First-principles data

Mg3ZnO4 (Pm-3m), +1% biaxial strain in the (001) plane by r2SCAN → computed bandgap 2.91 eV
Ca4PCl5 (C2/m, No. 12), uniaxial [100] strain of +2% by DD-PBE0 → computed bandgap 3.90 eV
hexagonal Y2O2S (P-3m1) by r2SCAN → enthalpy of formation -3.57 eV per atom
Hf2TiS2Se4 (C2/m, No. 12) by r2SCAN+D3(BJ) → computed bandgap 0.37 eV
CsLiSe (P42/mmc, No. 131) by HSE06 → electron effective mass 0.34 m₀
KRhSe2 (R-3m) by DD-r2SCANH → computed minimum direct band gap 1.747 eV
Lu2BiAsO8 (C2, No. 5), -1.2% biaxial strain parallel to (001) by HSE06 → computed minimum direct band gap 3.195 eV
PtNiCuRu (Pmmm, No. 47) by vdW-DF-cx → atomic volume 12.8 Å^3/atom
Sc2O2S (Immm) by BLYP (remark: doubtful: it includes the strain energy of another functional's geometry) → enthalpy of formation -3.16 eV per atom; vs experiment: Sc2O2S (hexagonal, P63/mmc): formation enthalpy = -1828 kJ/mol (298 K)
ZrMn3CoCu (R3m) by SevenNet-l3i5 (machine-learned potential) → atomic volume 12.8 Å^3/atom
W2Mo2Te5Se3 (Pm, No. 6) by BEEF-vdW → computed bandgap 0.74 eV
CsSrInI6 (P312, No. 149) by optB88-vdW (remark: doubtful: it relaxed to a cell whose proportions differ from the given one's by over 8%) → incompressibility 11 GPa
ordered Ti0.5Zr0.5 (Pmma, No. 51) by EAM (force field) → atomic volume 20.2 Å^3/atom
Nb3Mn2Pd (P4/mmm, No. 123) by optB86b-vdW → computed bandgap 0.00 eV
Ba4Sr2Te3S3 (Cm) by TM (remark: doubtful: it includes the strain energy of another functional's geometry) → energy relative to the composition-weighted average of Ba2SrS3 and Ba2SrTe3 in their P-3m1 forms 57.97 meV per atom
Fe3Ge (Pm-3m) by AM05 → density of states within about 0.4 eV of the Fermi energy 0.964 states/eV per atom, electron spin polarization in an energy window around EF -56.55 %, largest local magnetic moment (spin contribution) 2.103 μB; vs experiment: ordered moment = 2.2 μB (for Fe, by magnetisation measurements)
InPbI2Br (Cm, No. 8) by PET-MAD-S 1.6 (machine-learned potential) → atomic volume 42.0 Å^3/atom
BaPt3P (P4mm, No. 99) by OFR2 → enthalpy of formation -0.79 eV per atom
HgZnSSe (P63mc, No. 186) by PBEsol (remark: without LO-TO splitting) → maximum zone-center phonon frequency (no LO-TO splitting) 320 cm^-1
Mo2GaC (P-6m2, No. 187) by HSE06 → computed bandgap 0.00 eV; vs experiment: Mo2GaC (MAX phase): band gap = 0 eV (a metal, no gap)
Co3Cd2B2 (Cmmm, No. 65) by HSEsol → total magnetic moment per atom 0.55 Bohr magnetons per atom
MgNi2In (P63/mmc, No. 194) by r2SCAN → relative energy E_rel (reference: Fm-3m structure) 30.99 meV per atom
VW (P4/nmm) by HSE06 → density of states within about 0.2 eV of the Fermi energy 0.730 states/eV per atom, Fermi velocity averaged over the Fermi surface 5.714 10⁵ m/s
MoPt5 (P2/m, No. 10) by HSE06 → computed bandgap 0.00 eV
ZnAg2TiS4 (I-4, No. 82) by PBEsol (remark: without LO-TO splitting) → maximum zone-center phonon frequency (no LO-TO splitting) 403 cm^-1
TiSTe (C2/m) by r2SCAN+rVV10 → mass density 4.689 g/cc, average nearest-neighbour interatomic distance 2.535 Å, lattice parameter a 13.57 Å, unit cell dimension b 3.483 Å, unit cell dimension c 6.222 Å, angle β between the conventional lattice vectors a and c 90.87 deg
W2V2CN3 (Pm, No. 6) by PBEsol → atomic volume 9.4 Å^3/atom
K2CaTiS4 (P2/m, No. 10) by BEEF-vdW (remark: without LO-TO splitting) → maximum zone-center phonon frequency (no LO-TO splitting) 298 cm^-1
Cd5HgS6 (P1, No. 1) by HSE06+D3(BJ) → computed bandgap 1.97 eV
ScAl2N3 (Imm2, No. 44) by LDA → enthalpy of formation -1.69 eV per atom
KBrF6 (R-3m) by r2SCAN → enthalpy of formation -1.60 eV per atom
Ca4Po3S (Pm-3m, No. 221) by MGGAC → electron effective mass 0.37 m₀